Q: What does DFT-r2SCAN give for face-centered cubic palladium?
A: The V/N is 15.1 Å^3/atom.
As measured, Pd (Fm-3m) has a volume of 14.75 Å³/atom (diffraction).

Task: estimate the DFT-PBE result for NiAs-type TiSe [P63/mmc].
Answer: V/N 17.2 Å^3/atom
As measured, it has a volume of 17.06 Å³/atom (diffraction).